Simulation summary

| Formula | Symmetry | System | Functional | Mean atomic volume [Å3/atom] | experiment |
|---|---|---|---|---|---|
| ScAuNAs | R3m, No. 160 | P = 3 GPa | r2SCAN | 19 | - |
| SnSiO4 | P21 | - | SevenNet-0 (machine-learned potential) | 17 | - |
| tetragonal perovskite barium titanate | - | -0.8% (110) biaxial strain | rigid-ion Morse (force field) | 13 | unstrained BaTiO3 (P4mm): volume = 12.81 Å³/atom (298 K, diffraction) |
| In4P2AsSb | Cm, No. 8 | - | MACE-MPA-0 (machine-learned potential) | 30 | - |
| InBAl2As4 | Pm | -1.6% uniaxial strain along [100] | SevenNet-0 (machine-learned potential) | 22 | - |
| Ba2LaCu2VO8 | P4/mmm, No. 123 | - | PBEsol | 13 | - |
| Ca3Fe2O5 | Immm, No. 71 | - | PBE+U | 13 | - |
| Co3Au5 | P4mm, No. 99 | - | PBE | 15 | - |
| Al3InP4 | Amm2, No. 38 | Ima2-type ordering | PBE | 22 | - |
| Li4Mg | C2/m | +3% biaxial strain in the (001) plane | MACE-MPA-0 (machine-learned potential) | 21 | - |
| NiPt | R-3m | -1.2% uniaxial strain along [0001] | MACE-MPA-0 (machine-learned potential) | 14 | - |
| NiCu7 | Cmmm | at 16 GPa | EAM (force field) | 11 | - |
| GeSn3Si2N8 | C2, No. 5 | +1.5% (001) biaxial strain | PBEsol | 13 | - |
| W3MoO12 | P4, No. 75 | - | PET-OMAD-S (machine-learned potential) | 14 | - |
| rhodium silicide | P21/c, No. 14 | -0.75% (001) biaxial strain | PET-OMAD-S (machine-learned potential) | 13 | unstrained RhSi (P21/c): volume = 13.04 Å³/atom (diffraction) |
| Zr2GeSiO8 | I-4 | - | LDA | 10 | - |
| zinc-blende InSb | F-43m | -2% uniaxial strain along [001] | PET-OMat-S (machine-learned potential) | 36 | unstrained InSb (F-43m): volume = 34.12 Å³/atom (diffraction) |
| face-centered cubic gold | - | - | SCAN | 17 | volume = 16.96 Å³/atom (diffraction) |
| platinum disulfide | Pnnm, No. 58 | - | revPBE | 19 | PtS2 (P-3m1): volume = 18.26 Å³/atom (diffraction) |
| NiCu4 | C2/m, No. 12 | +3% (001) biaxial strain | PET-OMAD-S (machine-learned potential) | 11 | - |
| InAlAsSb | Pmm2, No. 25 | -1% (001) biaxial strain | PET-MAD-S 1.6 (machine-learned potential) | 28 | - |
| germanium monosulfide | P63/mmc, No. 194 | - | LDA | 19 | GeS (Pnma): volume = 20.48 Å³/atom (diffraction) |
| Ga3AlN4 | Cm, No. 8 | uniaxial [001] strain of -2.4% | PBEsol | 11 | - |
| HfZr5N6 | P2/m, No. 10 | +1.2% (001) biaxial strain | PET-OMat-S (machine-learned potential) | 12 | - |